Calculated properties

compound	symmetry	case	theory	remark	result	observed
MgInGaO4	R3m, No. 160	(0001)-plane biaxial strain: -3%, cell clamped out of plane	r2SCAN	-	calculated smallest valence-to-conduction band gap at the same k-point 3.232 eV	-
SrBeSbH	P3m1, No. 156	-	HSE06	-	calculated smallest valence-to-conduction band gap at the same k-point 2.763 eV; orientationally averaged effective hole mass (harmonic average) 0.412 m_0	-
InAl4PAs4	R3m	+3% biaxial strain in the (0001) plane, other dimensions held	GW (G₀W₀@r2SCAN)	-	calculated smallest valence-to-conduction band gap at the same k-point 1.691 eV	-
ordered CoPSe0.25S0.75	R3, No. 146	+1.2% equibiaxial strain in (10-10)	HSE06	-	calculated smallest valence-to-conduction band gap at the same k-point 2.245 eV	-
CaAl2As2	R-3m, No. 166	-	HSE06	-	calculated smallest valence-to-conduction band gap at the same k-point 1.595 eV	-
CaS3	Aea2, No. 41	(001)-plane biaxial strain: -2.25%, cell clamped out of plane	r2SCAN	-	calculated smallest valence-to-conduction band gap at the same k-point 1.146 eV	-
Na2AsPS4	P1, No. 1	uniaxially strained by +2% along [001]	r2SCAN+D3(BJ)	-	calculated smallest valence-to-conduction band gap at the same k-point 1.738 eV	-
KBa2BiO5	Immm, No. 71	(010)-plane biaxial strain: -3%, cell clamped out of plane	MN12-SX	-	calculated smallest valence-to-conduction band gap at the same k-point 3.432 eV	-
AgC2N3	Cmcm	-	GW (G₀W₀@r2SCAN)	-	calculated smallest valence-to-conduction band gap at the same k-point 4.849 eV	-
Mg5ZnTe6	P-31m	+2% uniaxial strain along [0001], other dimensions held	HSE06	-	calculated smallest valence-to-conduction band gap at the same k-point 0.623 eV; strain energy per atom 3.136 meV per atom; uniaxial tensile stress (negative in compression) 1.929 GPa	-
MgGa2GeN4	I-4, No. 82	-	LDA	-	calculated smallest valence-to-conduction band gap at the same k-point 2.080 eV	-
Ga2AlN3	P3m1	-	PBEsol	-	calculated smallest valence-to-conduction band gap at the same k-point 2.286 eV	Ga2AlN3 (alloy, P63mc): band gap = 4.09 eV (film, photoluminescence peak)
Al3NP2	P63mc	-	LDA	doubtful: the gap is so narrow that the bands may be crossed or inverted	calculated smallest valence-to-conduction band gap at the same k-point 0.082 eV	-
K2SeI4	I4/mmm, No. 139	strained +1.12% in shear between [001] and [110]	PBEsol	-	calculated smallest valence-to-conduction band gap at the same k-point 1.481 eV	-
Ga2Al2N3Sb	C2	-	HSE06	doubtful	calculated smallest valence-to-conduction band gap at the same k-point 0.549 eV	-
SrPbSeO6	P312, No. 149	-	TASK	-	calculated smallest valence-to-conduction band gap at the same k-point 2.766 eV	-
ordered MgS0.6Se0.4	Cm, No. 8	+1.2% equibiaxial strain in (001)	PBEsol	-	calculated smallest valence-to-conduction band gap at the same k-point 2.747 eV	-
Zn3In2O6	R3m, No. 160	-1.5% equibiaxial strain in (0001)	r2SCAN0	-	calculated smallest valence-to-conduction band gap at the same k-point 3.339 eV; strain energy per atom 6.175 meV per atom; direction-averaged in-plane stress σ_ip (positive for tension) -5.425 GPa	unstrained Zn3In2O6 (lamellar, wurtzite-type ZnO slabs interspersed with InO3 lamella, R-3m): band gap = 2.6 eV
Sn2HfSiO6	R3, No. 146	-2% equibiaxial strain in (0001)	HSE06	-	calculated smallest valence-to-conduction band gap at the same k-point 4.176 eV	-
In5GaSe3S3	P3m1, No. 156	+1.5% equibiaxial strain in (0001)	LDA	doubtful: the gap is so narrow that the bands may be crossed or inverted	calculated smallest valence-to-conduction band gap at the same k-point 0.098 eV	-
Cs2AuCl	Cmcm	-	DD-r2SCANH	-	calculated smallest valence-to-conduction band gap at the same k-point 1.860 eV	-
SiC	Imm2	at 16 GPa	SCAN	-	calculated smallest valence-to-conduction band gap at the same k-point 1.910 eV	SiC (3C, F-43m) at ambient pressure: smallest direct gap = 6.0 eV (298 K)
ordered Ba0.5Ca0.5AgTeF	P4mm, No. 99	P = 1 GPa	r2SCAN	-	calculated smallest valence-to-conduction band gap at the same k-point 1.890 eV	-
BaPb3Te4	Cmmm	-	PBEsol	-	calculated smallest valence-to-conduction band gap at the same k-point 1.012 eV	-
Y2B2O4SeS	Cm	-	r2SCAN	-	calculated smallest valence-to-conduction band gap at the same k-point 3.457 eV	-
MgZn5Se6	P3m1, No. 156	cell parameters taken from MgZn5S6	optB86b-vdW	-	calculated smallest valence-to-conduction band gap at the same k-point 1.901 eV	-
Li4Se3S	P3m1	+1.8% shear strain between [0001] and [11-20]	GLLB-SC	-	calculated smallest valence-to-conduction band gap at the same k-point 1.162 eV	-
Cd3Mg4S6Se	R3m, No. 160	-	HSE06	-	calculated smallest valence-to-conduction band gap at the same k-point 2.974 eV	-
AgCd2GaSe4	Pmn21, No. 31	cell parameters taken from AgCd2GaS4	HSE06	-	calculated smallest valence-to-conduction band gap at the same k-point 1.854 eV	unstrained AgCd2GaSe4 (Pmn21): band gap = 1.7 eV (293 K, optical absorption edge)
CdO	Pm-3n	-	r2SCANh	-	calculated smallest valence-to-conduction band gap at the same k-point 1.270 eV	CdO (rock salt, Fm-3m): smallest direct gap = 2.3 eV
RbNaAsH	P3m1, No. 156	cell parameters taken from CsNaAsH	r2SCAN	-	calculated smallest valence-to-conduction band gap at the same k-point 1.103 eV	-
Rb3CuI2	Immm, No. 71	(001)-plane biaxial strain: +1.5%, cell clamped out of plane	HSE06	-	calculated smallest valence-to-conduction band gap at the same k-point 2.726 eV; strain energy per atom 1.365 meV per atom; direction-averaged in-plane stress σ_ip (positive for tension) 0.278 GPa	-